Computed values

| Formula | Space group | System | Theory | Remark | Result | measured |
|---|---|---|---|---|---|---|
| Hg$_3$MoN$_4$ | Pmn2$_1$ | - | PET-OMat-S (machine-learned potential) | - | G$_{Hill}$ 22.60 GPa; Young's modulus (Voigt–Reuss–Hill average) 62.82 GPa; VRH Poisson's ratio 0.390; longitudinal sound velocity v$_l$ (polycrystalline) 3.630 km s⁻¹; polycrystalline shear wave velocity 1.544 km s⁻¹; Debye temperature (elastic) 204.1 K | - |
| PbCdSn$_2$Se$_4$ | P2/m | [100] axis strained uniaxially by -0.75% | HISS | - | computed E$_{gap}$ 0.00 eV | - |
| HfMn$_3$CuZn | R3m | - | DFT-LDA | doubtful: it includes the strain energy of another functional's geometry | formation enthalpy -0.05 eV/atom | - |
| Cs$_2$Cd$_2$SSe$_2$ | C2/m | (100) plane strained biaxially by +2% | DFT-LDA | - | computed direct gap E$_g$,dir 1.205 eV | - |
| AuSe$_2$ | P6$_3$/mmc | - | DFT (PBEsol) | - | cell volume per atom 23.8 Å³ per atom | - |
| Cs$_4$TlCl$_5$ | I4 | - | r2SCAN meta-GGA | - | unit cell dimension a 10.86 Å; cell parameter along the c axis 6.957 Å; density 3.695 g/cm3; average nearest-neighbor distance 3.287 Å; mean nearest-neighbour distance of Cl 3.227 Å | - |
| wurtzite beryllia | P6$_3$mc | [1$\bar{1}$00] axis strained uniaxially by +3.6% | r2SCAN meta-GGA | - | unit cell dimension a 2.763 Å; cell parameter along the c axis 4.353 Å; density 2.951 g/cm3; average nearest-neighbor distance 1.651 Å; smallest first-neighbour distance of oxygen 1.651 Å; d$_{max}$ from O to its first coordination shell 1.682 Å | unstrained BeO (P63mc): density = 3.025 g/cm³ (given as specific gravity); unstrained BeO (bromellite (zincite type), P63mc): a = 2.698, c = 4.377 Å (299 K, X-ray diffraction) |
| Zn$_2$CdHgS$_3$Se | Pm | (001) plane strained biaxially by -1.2% | Stillinger-Weber (force field) | - | cell volume per atom 22.8 Å³ per atom | - |
| LiAgIn$_2$Te$_4$ | I$\bar{4}$ | - | r2SCAN meta-GGA | - | density 5.264 g/cm3; average nearest-neighbor distance 2.780 Å; unit cell dimension a 6.505 Å; cell parameter along the c axis 12.74 Å; In-site bond length averaged over the 4 nearest neighbours 2.813 Å | - |
| tetragonal barium tungstate | - | starting from the I41/a structure | TASK | - | computed direct gap E$_g$,dir 5.785 eV | - |
| MgSe2 | C2/m | - | r2SCAN meta-GGA | doubtful: it relaxed to a cell whose proportions differ from the given one's by over 8% | formation enthalpy -0.88 eV/atom | - |
| Y$_2$CoNiB$_2$N$_2$ | P$\bar{4}$m2 | - | WC | doubtful: it includes the strain energy of another functional's geometry | formation enthalpy -1.21 eV/atom | - |
| Ga$_5$Sb$_3$Te$_3$ | Pmm2 | - | PET-MAD-S 1.6 (machine-learned potential) | without LO-TO splitting | maximum zone-center phonon frequency (no LO-TO splitting) 227 1/cm | - |
| ZrOsSi | P$\bar{6}$2m | at the lattice parameters of ZrOsGe | r2SCAN+SOC | - | computed E$_{gap}$ 0.00 eV | unstrained ZrOsSi (Pnma): band gap = 0 eV (a metal, no gap) |
| Be2Si2BiSb3 | C2 | - | PET-OMAD-S (machine-learned potential) | - | cell volume per atom 24.7 Å³ per atom | - |
| Ti2In | P63/mmc | - | vdW-DF3-opt2 | - | near-Fermi-level density of states (DOS, window half-width ≈ 0.2 eV) 1.347 states/eV per atom | - |
| Y$_8$Si$_5$C | I$\bar{4}$ | - | r2SCAN meta-GGA | without LO-TO splitting | maximum zone-center phonon frequency (no LO-TO splitting) 362 1/cm | - |
| MgTaRh$_2$ | I4/mmm | - | PET-OMat-S (machine-learned potential) | without LO-TO splitting | maximum zone-center phonon frequency (no LO-TO splitting) 317 1/cm | - |
| Ga3PAs2 | I-4m2 | -1.2% biaxial strain in the (001) plane | r2SCAN meta-GGA | - | lowest optical phonon frequency at Γ (imaginary shown as negative) 69.10 1/cm; κ$_l$,avg (300 K) 37.75 W/(m K); κ$_L$ perpendicular to c at 300 K 40.73 W/(m K); average κ$_L$ at 300 K (isotopically pure) 38.63 W/(m K) | - |
| In2GaBSb2As2 | Pmm2 | on the lattice of In2GaBSb2P2 | DFT (PBEsol) | - | lowest optical phonon frequency at Γ (imaginary shown as negative) 19.71 1/cm | - |
| LuCuO2 | P63/mmc | - | DFT (PBEsol) | - | hole effective mass (harmonic mean over directions) 1.388 m_e; G$_{Hill}$ 36.99 GPa; Young's modulus (Voigt–Reuss–Hill average) 101.6 GPa; C11 195.8 GPa; C12 68.11 GPa | - |
| VAl | Cmmm | - | DFT (PBEsol) | - | computed E$_{gap}$ 0.00 eV | - |
| B$_7$NP$_6$ | R3 | - | DFT (PBEsol) | - | hole effective mass (harmonic mean over directions) 0.393 m_e; G$_{Hill}$ 175.5 GPa; Young's modulus (Voigt–Reuss–Hill average) 400.3 GPa; C11 433.0 GPa; C12 69.37 GPa | - |
| Li2AlF5 | P4/mmm | - | WC | - | cell volume per atom 12.5 Å³ per atom | - |
| ZrNiAl-type HfRuP | - | - | r2SCAN meta-GGA | - | computed E$_{gap}$ 0.00 eV | band gap = 0 eV (a metal, no gap) |
| ordered ZrS$_{1.25}$Se$_{0.75}$ | Pm | - | r2SCAN+rVV10 | - | cell volume per atom 24.0 Å³ per atom | - |
| SrLaAg2As2 | P-3m1 | - | HSE06 hybrid DFT | - | near-Fermi-level density of states (DOS, window half-width ≈ 0.2 eV) 0.306 states/eV per atom | - |
| SrHfCoAs$_2$ | I$\bar{4}$m2 | - | DFT (PBEsol) | - | formation enthalpy -0.79 eV/atom | - |
| Hf$_2$GeN | P6$_3$/mmc | +2.4% (0001) biaxial strain, out-of-plane dimension fixed | DFT (PBEsol) | without LO-TO splitting | maximum zone-center phonon frequency (no LO-TO splitting) 506 1/cm | - |
| TaTiFe$_4$ | F$\bar{4}$3m | - | r2SCAN+rVV10 | doubtful | net magnetic moment μ 1.18 μB/atom | - |
| MgLaNi2Bi2 | P-3m1 | - | MS0 | - | cell volume per atom 21.0 Å³ per atom | - |
| ordered W$_{0.4}$Mo$_{0.6}$N | P$\bar{6}$m2 | - | r2SCAN meta-GGA | - | cell volume per atom 10.1 Å³ per atom | - |